1. WO$_{2}$Cl$_{2}$ (tungsten dichloride dioxide) [Pmc2$_{1}$, orthorhombic], -3% biaxial strain in the (100) plane: LDA atomic volume 21.1 Å³ per atom
2. O6 Sr2 Ti1 Zr1 [C2/m, monoclinic], -0.8% biaxial strain in the (001) plane: MACE-MPA-0+D3(BJ) (machine-learned potential) atomic volume 12.9 Å³ per atom
3. PS [C2/c]: PET-MAD-S 1.6+D3(BJ) (machine-learned potential) (remark: doubtful: it relaxed to a cell whose proportions differ from the given one's by over 8%) atomic volume 23.6 Å³ per atom; vs experiment: volume = 23.57 Å³/atom (diffraction)
4. W3Mn [Fm-3m]: OFR2 atomic volume 14.7 Å³ per atom
5. AgZnSbO4 [I-4]: r²SCAN atomic volume 16.2 Å³ per atom
6. Bi2 P6 Sn3 [R3m, rhombohedral]: PBEsol atomic volume 21.8 Å³ per atom
7. Br4 Cd1 Cl2 Ir1 Rb1 [C2, monoclinic], +3.6% biaxial strain in the (100) plane: optB88-vdW atomic volume 33.4 Å³ per atom
8. Cs1 H2 Li1 [R3m, rhombohedral]: mBEEF atomic volume 20.3 Å³ per atom
9. Mo3 Se7 Ta1 Te1 [P3m1, trigonal]: rVV10 atomic volume 22.3 Å³ per atom
10. Be1 Mg3 S4 [P$\bar{4}$3m, cubic]: r²SCAN+D4 atomic volume 20.2 Å³ per atom
11. Mo1 P4 Ta2 W1 [P$\bar{6}$m2, hexagonal]: PBEsol atomic volume 14.8 Å³ per atom
12. MgS (magnesium sulfide) [P6$_{3}$mc, hexagonal]: PBEsol atomic volume 22.6 Å³ per atom; vs experiment: MgS (Fm-3m): volume = 17.61 Å³/atom (diffraction)